When Ta₃Nb₂Au (Cmmm) is calculated with optB88-vdW (remark: doubtful: it includes the strain energy of another functional's geometry), the energy of mixing from Nb5Au and Ta5Au in the Cmmm structure is -13.12 meV/atom. When the (010) surface of Al6PAs5 (Cm) (18.0 Å film) is calculated with DFT (LDA), the calculated smallest direct gap is 1.423 eV. When the (111) facet of Cs₂WBr₆ (cesium hexabromotungstate(IV)) (Fm3̄m) (6.1 Å thick film) is calculated with BEEF-vdW, the density of states within about 0.2 eV of the Fermi level is 1.570 states/eV per atom. When Co replacing Ru in Mg₃Ru₂Ga₃ (P6̄2m) (substitution level 1/6) is calculated with WC (remark: doubtful: it includes the strain energy of another functional's geometry), the substitution energy is 0.41 eV. We ran PET-OMat-S (machine-learned potential) on Rh₄PtGa₅(110) (P4/mmm) (8.3 Å thick film) and found that its surface energy is 1.10 J/m². When Pb replacing Ag in Mg₈LaAg₄ (I4/mmm) (6.25% Pb doping) is calculated with DFT (LDA), the density of states within about 0.4 eV of the Fermi level is 0.468 states/eV per atom. When La₃IrO₇ (Cmcm) is calculated with DFT-PBEsol, the formation energy is -2.68 eV per atom. We ran r²SCAN+D3(BJ)-ATM+SOC on AuCu₅Sn₆(112̄0) (R3̄) (7.2 Å thick film) (remark: doubtful) and found that its density of states within about 0.2 eV of the Fermi level is 0.597 states/eV per atom. When the (100) surface of W5Ag3 (Immm) (8.3 Å film) is calculated with hybrid DFT (HSE06) (remark: doubtful: it includes the strain energy of another functional's geometry), the surface energy is 2.59 J/m². We ran DFT-PBEsol on Sn replacing Fe in Co₂FeAl (Fm3̄m) (substitution level 1/8) and found that its density of states within about 0.4 eV of the Fermi level is 0.458 states/eV per atom, its spin polarisation near the Fermi level is 0.05 %, its net spin moment of the cell is 35.88 μB and its largest spin moment on one atom is 2.778 μB. When InHf₅N₄ (C2/m) is calculated with PET-MAD-S 1.6 (machine-learned potential), the volume is 14.3 Å³ per atom. When Mg₂InBi (Pmmn) is calculated with PET-OMAD-S (machine-learned potential), the lowest optical phonon at the zone centre (negative if imaginary) is 28.93 cm⁻¹. When BaCe₂ZnS₅ (I4/mcm) is calculated with DFT-PBEsol, the lattice constant a is 7.717 Å and the lattice constant c is 13.50 Å. Experimentally, it has a = 7.91, c = 13.658 Å (tetragonal). When a neutral native Ga interstitial in Mg₁₄CrGa (P6̄m2) (32-atom simulation cell) is calculated with DFT-PBEsol (remark: doubtful), the net spin moment of the cell is 7.541 μB. We ran DFT-PBEsol on Rh₄Ni (Immm) and found that its lowest optical phonon at the zone centre (negative if imaginary) is 122.0 cm⁻¹. We ran DFT (LDA) on Rb₃NbS₂Te₂ (Fmm2) and found that its volume is 34.8 Å³ per atom. We ran hybrid DFT (HSE06) on the neutral O interstitial in NbPt (P4/mmm) (Nb-rich case, periodic cell with 32 atoms) (remark: doubtful: it includes the strain energy of another functional's geometry) and found that its formation energy is -1.46 eV. When CsRb₃Br₄F₄ (Amm2) is calculated with DFT-PBEsol, the calculated band gap is 2.33 eV. We ran DFT (LDA) on a neutral Ge-on-Sn antisite defect (next to 3 Ge and 1 Sn) in Sn₃Ge₂Si₂ (P1) (28-atom cell, chemical potentials of the pure elements) (remark: doubtful: it includes the strain energy of another functional's geometry) and found that its formation energy is 0.15 eV. When S replacing Cl (next to 1 Mn) in Fr₂MnCl₄ (I4/mmm) (substitution level 1/16) is calculated with DFT-PBEsol, the net spin moment of the cell is 1 μB and the largest spin moment on one atom is 4.340 μB. When Li₂CrO₂F (P3̄m1) is calculated with DFT (r2SCAN) (remark: not the ground state), the calculated widest gap near the Fermi level is 2.420 eV and the calculated gap between filled and empty levels is 2.420 eV. We ran hybrid DFT (HSE06) on YRu₂ (P6₃/mmc) and found that its density of states within about 0.4 eV of the Fermi level is 0.733 states/eV per atom. We ran hybrid DFT (HSE06) on orthorhombic tungsten monoboride(100) (7.9 Å thick film) and found that its calculated band gap is 0.00 eV. In experiments on bulk WB (Cmcm), the band gap is 0 eV (a metal, no gap). We ran DFT-PBEsol on the (110) surface of NiB (I41/amd) (4.1 Å film) and found that its surface energy is 1.77 J/m². When a neutral Ca vacancy (site 2 of 2) in Ca2SnGeTe4 (P2/m) (32-atom cell, from the pure elements) is calculated with r²SCAN+rVV10, the formation energy is 4.33 eV. We ran DFT (r2SCAN) on Ag₂TeSeS (Cm) and found that its volume is 25.4 Å³ per atom. We ran DFT-PBEsol on Ti₂Co₃Ir₃ (R3̄m) and found that its density of states within about 0.4 eV of the Fermi level is 1.113 states/eV per atom, its shear modulus (Hill average) is 149.6 GPa, its Young's modulus (Hill average) is 380.9 GPa, its elastic constant C11 is 529.7 GPa, its elastic constant C12 is 179.2 GPa and its elastic constant C13 is 140.4 GPa. We ran hybrid DFT (HSE06) on a neutral vacancy on the Zr sublattice (site 4 of 4) in Zr₇C₂N₅ (C2/m) (42-atom simulation cell) and found that its density of states within about 0.4 eV of the Fermi level is 0.174 states/eV per atom. When Bi substituting for Zn in Tl2ZnSnSe4 (I-42m) (1 in 4) is calculated with hybrid DFT (HSE06), the calculated widest gap near the Fermi level is 1.198 eV and the calculated gap between filled and empty levels is 0.000 eV. We ran hybrid DFT (HSE06) on La replacing Y in Y₃ScO₆ (R3̄) (substitution level 1/12) and found that its lattice constant a is 9.459 Å, its lattice constant c is 10.98 Å, its mean distance from the doped site to its 6 nearest neighbours is 2.385 Å and its change in volume per atom is 1.193 %. When W replacing Hf in ScHf₂Pt₉ (P4/mmm) (substitution level 1/8) is calculated with PET-OMAD-S (machine-learned potential), the substitution energy is 3.75 eV. When a nanosheet of HfTiTe₄ (P2/m) (2L) is calculated with r²SCAN+D3(BJ), the cleavage energy is 0.40 J/m².